Simulation summary

compound & symmetry & system & functional & remark & result & expt. \\
\hline
WRu3Si4 & R3 & - & PET-MAD-S 1.6 (machine-learned potential) & - & volume 13.4 Å³/atom & - \\
sinoite (disilicon dinitride oxide) & - & +0.8% biaxial strain in the (100) plane & hybrid DFT (HSE06) & - & calculated band gap 6.52 eV & - \\
CaMgZn₂Al & I4̄m2, #119 & +1.5% biaxial strain in the (001) plane & hybrid DFT (HSE06) & - & volume 21.5 Å³/atom & - \\
NaKBr₂ & Fm3̄m, #225 & - & HSE06+BSE & - & refractive index at 589 nm with excitons 1.971 & - \\
Mg3V2O8 & Cmce & +1.2% uniaxial strain along [001] & DFT-PBEsol & - & lowest optical phonon at the zone centre (negative if imaginary) 135.1 cm⁻¹; mean electronic relative permittivity 3.793; long-wavelength refractive index (mean over directions) 1.948 & - \\
Al₂AsBi & I4̄2d, #122 & - & hybrid DFT (HSE06) & - & energy of formation -0.30 eV/atom & - \\
MoPtAl₂ & P4/mmm, #123 & - & rev-vdW-DF2 & - & lowest optical phonon at the zone centre (negative if imaginary) 108.8 cm⁻¹ & - \\
Bi₂Se₂Te & R3m, #160 & - & B1WC & - & calculated band gap 0.86 eV & Bi2Se2Te (alloy, R-3m): band gap = 0.25 eV (ARPES at 10-80 K) \\
Hf₂NiAu & P4mm, #99 & on the lattice of Ti2NiAu & DFT (r2SCAN) & - & density of states within about 0.2 eV of the Fermi level 0.490 states/eV per atom; mean Fermi velocity 4.667 10⁵ m/s; Drude plasma energy (mean over directions) 4.618 eV; Drude plasma energy (in the basal plane) 4.705 eV; Drude plasma energy (along c) 4.437 eV; resistivity times mean free path, ρλ (mean over directions) 12.24 10⁻¹⁶ Ω m² & - \\
InGa₃P₃Sb & R3m, #160 & - & DFT (r2SCAN) & doubtful: the gap is so narrow that the bands may be crossed or inverted & calculated smallest direct gap 0.019 eV & - \\
TaNb₃Se₂ & P4mm, #99 & - & PET-OMAD-S (machine-learned potential) & doubtful: it includes the strain energy of another functional's geometry & energy of mixing from Ta2Se and Nb2Se in the P4/nmm structure -14.34 meV/atom & - \\
NbSi2 & Cmcm & +2.4% biaxial strain in the (001) plane & MACE-MPA-0 (machine-learned potential) & - & energy relative to the unstrained cell 11.68 meV/atom; mean in-plane stress, positive in tension 5.331 GPa & - \\